| compound | space group | functional | result | measured |
|---|---|---|---|---|
| Sn2Ge5Si | P3m1, trigonal | r2SCAN | lattice parameter a 4.134 Å; lattice parameter c 13.71 Å; volumetric mass density 5.145 g/cc; mean NN distance 2.507 Å; d_min(Si–first shell) 2.498 Å; longest Si–neighbour distance in the first coordination sphere 2.612 Å | - |
| alpha-vanadium pentoxide | - | PBE+D3(BJ) | lattice parameter a 3.551 Å; lattice parameter b 11.64 Å; volumetric mass density 3.355 g/cc; mean NN distance 1.702 Å; d_min(O–first shell) 1.594 Å; longest O–neighbour distance in the first coordination sphere 2.051 Å | a = 3.562 Å (12 K, X-ray powder diffraction, on the paper's own axes), density 3.357 g/cm³ (rhombic, 291 K) |
| manganese disulfide (MnS2) | Pa-3, cubic | PBEsol | lattice parameter a 5.437 Å; volumetric mass density 4.920 g/cc; mean NN distance 2.255 Å; d_min(Mn–first shell) 2.264 Å; longest Mn–neighbour distance in the first coordination sphere 2.264 Å | MnS2 (hauerite, Pa-3): density 3.46 g/cm³ (specific gravity) |
| α-quartz silica | P3221, trigonal | PBE | lattice parameter a 5.029 Å; lattice parameter c 5.518 Å; volumetric mass density 2.476 g/cc; mean NN distance 1.625 Å; d_min(Si–first shell) 1.625 Å; longest Si–neighbour distance in the first coordination sphere 1.628 Å | a = 4.9, c = 5.4 Å (quartz, single crystal), density 2.65 g/cm³ (β-quartz (low-temperature form, trigonal), 293 K) |